Ir4C (space group Pm-3m) was studied in LDA (remark: doubtful: it includes the strain energy of another functional's geometry), where its formation energy equals 0.72 eV/atom.

Within PBE, In8CdNi (space group C222) is found to have a density of electronic states g(E) within roughly 0.2 eV on either side of the Fermi level of 0.434 states/eV per atom.

Au6AsPO8 (space group P23) was studied in LDA (remark: doubtful), where its density of electronic states g(E) within roughly 0.4 eV on either side of the Fermi level equals 0.335 states/eV per atom.

Within LDA, ZnSiN2 (space group R-3m) is found to have a hole effective mass (harmonic mean over directions) of 0.669 m_e, a Voigt–Reuss–Hill shear modulus of 130.5 GPa, a Young's modulus E in the Hill approximation of 336.1 GPa, an elastic constant C11 of 569.9 GPa and an elastic constant C12 of 137.4 GPa.

CuAlO2 (copper(I) aluminate) (space group R-3m) was studied in MACE-MPA-0 (machine-learned potential), where its lowest optical phonon frequency at Γ (imaginary shown as negative) equals -102.0 1/cm.

Within PBEsol, Cd3PAs (space group P-6m2) is found to have a formation energy of 0.04 eV/atom.

zinc-blende germanium carbide (+1% biaxial strain in the (001) plane) was studied in LDA, where its electron effective mass equals 0.33 m_e.

Within PBE, MgDy4Co (space group F-43m) is found to have a formation energy of -0.15 eV/atom.

MoTi4N5 (space group R-3m) was studied in PET-OMat-S (machine-learned potential), where its mean atomic volume equals 9.7 Å3/atom.

fluorite-type PtSn2 (space group Fm-3m) was studied in PBEsol, where its density of electronic states g(E) within roughly 0.2 eV on either side of the Fermi level equals 0.347 states/eV per atom and its mean carrier speed at the Fermi energy equals 8.809 10⁵ m/s.

Within r2SCAN, Ta3HfC4 (space group Pm-3m) is found to have a mean atomic volume of 11.4 Å3/atom.

Within LDA, BiSbSeTe2 (space group R3m) is found to have a lowest optical phonon frequency at Γ (imaginary shown as negative) of 46.43 1/cm.

MgTiPBr (space group Pmm2) was studied in PBEsol, where its formation energy equals -0.49 eV/atom.

SiGe (space group P63/mmc) was studied in r2SCAN, where its mean atomic volume equals 17.8 Å3/atom.

Within PET-OMat-S (machine-learned potential), SnCu4SiO8 (space group P2/m) (+3% biaxial strain in the (001) plane, other dimensions held) is found to have an E_strained − E_unstrained of 17.84 meV per atom and an average in-plane stress (tensile positive) of 8.267 GPa.

GaCuCl4 (space group P2/m) was studied in PBE+D3, where its mean atomic volume equals 21.4 Å3/atom. When GaCuCl4 (P-42c) is measured, the volume is 24.90 Å³/atom (288 K, diffraction).